DFT results

Fr2NbSeCl5 (I4mm); DFT-PBEsol; static k value: 7.3
CdAlSbS (R3m); DFT-r2SCAN (remark: doubtful); static k value: 10.8
monoclinic carbon dioxide (C2), -3% biaxial (001) strain at constant perpendicular cell length; DFT-r2SCAN; static k value: 5.0 [experiment: unstrained CO2 (Pa-3): static permittivity 2.12 (polycrystal, 96% dense, time-domain reflectometry)]
rhombohedral Li7TaO6 (R3); DFT-r2SCAN; static k value: 12.3